Simulation summary

At the r2SCAN-L level, monoclinic InB3N2P2 [Pm] shows a computed band gap of 0.00 eV.
According to vdW-DF3-opt1, orthorhombic TiMo5 [Cmmm] has a computed band gap of 0.00 eV.
At the DFT (PBEsol) level, trigonal SrCd2As2 [P-3m1] (uniaxial [0001] strain of +1.6%) (remark: doubtful: the gap is so narrow that the bands may be crossed or inverted) shows a computed band gap of 0.14 eV.
According to HSE06 hybrid DFT, monoclinic MoCo2NiSi5 [Cm] (uniaxial [001] strain of +1%) (remark: doubtful) has a computed band gap of 0.23 eV.
According to BEEF-vdW, orthorhombic Zr2TiRh3 [Immm] has a computed band gap of 0.00 eV.
According to DFT (PBEsol), tetragonal ZrNbSi2Bi2 [P4mm] (+2.4% strain along [001], no Poisson relaxation) has a computed band gap of 0.00 eV.
At the HSE06 hybrid DFT level, orthorhombic PbNb6O16 [Amm2] shows a computed band gap of 2.97 eV.
At the PBEsol+DMFT level, monoclinic TiSn2NbSe3S5 [Pm] shows a computed band gap of 0.00 eV.
At the LAK level, tetragonal Ca5Bi2OSe [P4/mmm] shows a computed band gap of 1.13 eV.
At the r2SCAN meta-GGA level, tetragonal AgCuInGaSe4 [I-4] (under biaxial strain of +3% in the (100) plane, other dimensions fixed) shows a computed band gap of 0.16 eV.
According to HSE06 hybrid DFT, a nanosheet of MgCl2 (biaxial strain ε_∥ = +0.5%) has a computed band gap of 7.47 eV.
When MoP2 (orthorhombic Cmc21) is measured, the band gap is 0 eV (metallic, no gap). According to MS2, hexagonal MoP2 [P6/mmm] has a computed band gap of 0.00 eV.
When unstrained TiGe2 (Fddd) is measured, the band gap is 0 eV (metallic, no gap). At the HISS+SOC level, TiSi2-type TiGe2 (uniaxial [100] strain of +3%) shows a computed band gap of 0.00 eV.
At the HSE12s level, rhombohedral NaUO4 [R-3m] (under biaxial strain of +3.6% in the (0001) plane, other dimensions fixed) shows a computed band gap of 0.00 eV.
At the DD-PBE0 level, Y2O2Te [I4/mmm] (+1% biaxial strain in the (110) plane) shows a computed band gap of 1.84 eV.
When unstrained SnO2 (P42/mnm) is measured, the band gap is 3.47 eV (298 K). According to HSE06 hybrid DFT, orthorhombic SnO2 [Pnma] (with the lattice vectors of PbO2) has a computed band gap of 1.62 eV.
At the HSE06 hybrid DFT level, orthorhombic NiCuAl [Imma] (at a pressure of 6 GPa) shows a computed band gap of 0.00 eV.
At the HSE06 hybrid DFT level, rhombohedral CaZrO3 [R-3c] shows a computed band gap of 5.56 eV.
At the HSE06+D3(BJ) level, C14H4S12 [P-1] (-3% biaxial strain in the (001) plane, other dimensions held) shows a computed band gap of 1.87 eV.
At the DFT (PBEsol) level, Ru2Co8In5Ga [I4/mmm] shows a computed band gap of 0.00 eV.
At the WC level, Co3Pd [P-6m2] shows a computed band gap of 0.00 eV.
At the HSE06 hybrid DFT level, rhombohedral NiCdF6 [R-3] shows a computed band gap of 3.85 eV.
At the HISS level, monoclinic Ag7Au [C2/m] shows a computed band gap of 0.00 eV.
At the r2SCAN meta-GGA level, orthorhombic Ca2Pt2Zn [Immm] shows a computed band gap of 0.00 eV.